When InMn5Nd [C2/m] is calculated with DFT-PBE, the lattice parameter along the a axis is 8.852 Å, the lattice constant b is 5.101 Å, the length of lattice vector c is 10.61 Å and the ∠(a, c) of the conventional cell is 105.4 deg.
We ran DFT (LDA) on Ti6GaPb [P-6m2] (at 8 GPa) (remark: doubtful) and found that its density of electronic states g(E) within roughly 0.2 eV on either side of the Fermi level is 0.802 states/eV per atom.
When ZrBaTe6 [Amm2] is calculated with rev-vdW-DF2, the calculated band gap is 0.00 eV.
When GeScGaSe4 [I-4m2] is calculated with DFT-PBEsol, the average volume per atom is 22.0 Å³ per atom.
We ran PBE+D3(BJ) on AlB2N2P [Cm] (-1% uniaxial strain along [001]) (remark: doubtful: the result may have an error that comes from the set-up or the analysis) and found that its longest Al–neighbour distance in the first coordination sphere is 1.872 Å.
When HfN [P63/mmc] is calculated with DFT (LDA) (remark: doubtful), the Fermi velocity averaged over the Fermi surface is 5.108 10⁵ m/s.
When hcp Ni (no spin) is calculated with DFT-PBEsol, the calculated band gap is 0.00 eV. Measurements on Ni (Fm-3m) find a band gap of 0 eV (a metal, no gap).
When GeSi11 [Pmm2] (+2% uniaxial strain along [010]) is calculated with Tersoff (force field), the lowest zone-center optical phonon frequency (negative if imaginary) is 98.57 1/cm.
When Al2Ni2CoTi [P3m1] (+3% biaxial strain in the (0001) plane, other dimensions held) is calculated with EAM (force field), the energy relative to the unstrained structure is 15.59 meV per atom and the mean in-plane stress σ_∥ (positive = tensile) is 5.140 GPa.
We ran GLLB-SC on a sheet of Sb2STe2 (+2.4% biaxial strain in its plane) and found that its electron band mass is 0.18 m0.
We ran DFT (LDA) on BP [P63/mmc] and found that its average volume per atom is 15.6 Å³ per atom. In experiments on BP (F-43m), the volume is 11.77 Å³/atom (diffraction).
When Hg2BaP2 [P-3m1] is calculated with DFT-PBEsol, the formation enthalpy is -0.44 eV/atom.
We ran DFT-PBEsol on Ba2ZrTiO6 [Fm-3m] (started as Fm-3m) and found that its ε_s is 108.7.
We ran DFT-PBEsol on TaOS [Pmn21] and found that its formation enthalpy is -1.68 eV/atom.
When a sheet of In4TeSeS2 is calculated with B3LYP+D3(BJ)-ATM, the calculated band gap is 2.35 eV.
When SiC [P63mc] (+1.6% biaxial strain in the (0001) plane, other dimensions held) is calculated with GFN1-xTB (tight binding), the electron band mass is 0.59 m0. In the lab, unstrained SiC (phase not stated) shows an electron mass of 0.6 m_e (mean value).